Formula  Symmetry  System  Theory  Remark  Result  experiment
lanthanum chromite  No. 221  -  PET-OMat-S (machine-learned potential)  not the ground state  mean atomic volume 12.1 Å³/atom  volume 11.86 Å³/atom (diffraction)
tantalum disulfide  -  2D sheet  SevenNet-0 (machine-learned potential)  -  lowest zone-centre optic mode frequency (negative when imaginary) 125.6 1/cm  -
tantalum niobium nitride (TaNb2N3)  No. 63  Cmcm order with 44% unlike pairs  PBE  -  D(E) averaged from about 0.4 eV below to about 0.4 eV above E_F 0.195 states/eV per atom; energy difference ΔE with respect to the Amm2 ordered configuration -0.463 meV atom⁻¹  -
MgZn3O4  P3m1  +2% uniaxial strain along [0001], other dimensions held  PBEsol  -  mean NN distance 1.985 Å; shortest Mg–neighbor distance in the first coordination shell 1.973 Å; longest Mg bond length in the first coordination shell 2.002 Å  -
Mg3HgSTe3  No. 25  -  PBEsol  -  lowest zone-centre optic mode frequency (negative when imaginary) 24.22 1/cm  -
barium bismuth iridium oxide (Ba2BiIrO6)  No. 225  -  PBE  -  max. atomic spin moment m_s 1.160 μB  -
germanium nitride  No. 220  -  PBEsol  -  average electron effective mass 0.21 m_0  -
SrV2P2O10  No. 43  -  PBE+U  -  mean atomic volume 11.9 Å³/atom  volume 11.50 Å³/atom (293 K, diffraction)
Ag2PdP2O7  C2/c  -2% biaxial strain in the (010) plane  PBE  -  longest O bond length in the first coordination shell 1.622 Å; (010) out-of-plane strain 3.726 %  -
lanthanum yttrium vanadium oxide (LaYV2O6)  No. 123  -  PET-OMat-S (machine-learned potential)  -  lowest zone-centre optic mode frequency (negative when imaginary) -253.7 1/cm  -
indium gallium sulfide (InGa3S4)  No. 156  -  LDA  -  enthalpy of formation -0.78 eV/atom  -
tetragonal perovskite barium titanate  -  +0.8% biaxial strain in the (110) plane  LDA  -  computed E_g 1.82 eV  unstrained BaTiO3 (P4mm): band gap 3.1 eV (powder, diffuse reflectance)
alpha-calcium  -  -  r2SCAN  -  compression modulus 18 GPa  bulk modulus 17 GPa (fcc)
hafnium diselenide  No. 137  at 1 GPa  HSE06  -  computed direct band gap 0.906 eV  HfSe2 (1T, P-3m1) at ambient pressure: smallest direct gap 2.02 eV (reflectivity)
gallium aluminum phosphide (GaAl2P3)  No. 164  -  RPBE+D3+SOC  -  D(E) averaged from about 0.4 eV below to about 0.4 eV above E_F 0.355 states/eV per atom  -
magnesium mercury sulfide (MgHg4S5)  No. 119  on the lattice of CdHg4S5  r2SCAN  -  VRH shear modulus G 16.72 GPa; E_VRH 45.36 GPa; elastic stiffness constant C11 81.42 GPa; elastic stiffness constant C12 31.05 GPa; elastic stiffness constant C13 46.53 GPa  -
Si2GeO6  No. 21  -  BLYP  doubtful  hole effective mass m_h* harmonically averaged over directions 3.040 m_0  -
BaLu2Hf intermetallic  No. 187  -  PET-MAD-S 1.6 (machine-learned potential)  -  elastic stiffness constant C11 48.39 GPa; elastic stiffness constant C12 56.47 GPa; elastic stiffness constant C13 16.64 GPa; elastic stiffness constant C33 80.15 GPa; elastic stiffness constant C44 2.98 GPa  -
ZrPtSe2Te2  -  2D sheet, +3% biaxial strain in its plane  r2SCAN  -  mean NN distance 2.635 Å; thickness t measured between outermost atomic centres 3.302 Å; shortest Se–neighbor distance in the first coordination shell 2.566 Å; longest Se bond length in the first coordination shell 2.684 Å  -
strontium ruthenium zinc oxide (Sr6Ru2ZnO12)  No. 12  at 6 GPa  PBE  -  longest Ru bond length in the first coordination shell 2.046 Å; volume change -4.543 %  -
Hg2Zn2SeTe3  No. 6  -  PBE  -  mean atomic volume 31.3 Å³/atom  -
CoSe  P63/mmc  -2.4% uniaxial strain along [0001]  r2SCAN  -  D(E) averaged from about 0.2 eV below to about 0.2 eV above E_F 0.819 states/eV per atom; total energy per atom referenced to zero strain 3.129 meV atom⁻¹; stress along the uniaxial loading direction (positive for tension) -3.006 GPa  -
hafnium zirconium titanium nitride (Hf2Zr3Ti3N8)  No. 10  -  PBEsol  -  unit-cell parameter a 6.240 Å; b lattice parameter 3.129 Å; unit-cell parameter c 8.854 Å; density ρ 8.512 g/cm3; mean NN distance 2.170 Å; β (conventional cell) 90.37 °  -
HfSSe  No. 11  +0.8% uniaxial strain along [001]  SevenNet-l3i5+D3(BJ) (machine-learned potential)  -  mean atomic volume 23.2 Å³/atom  -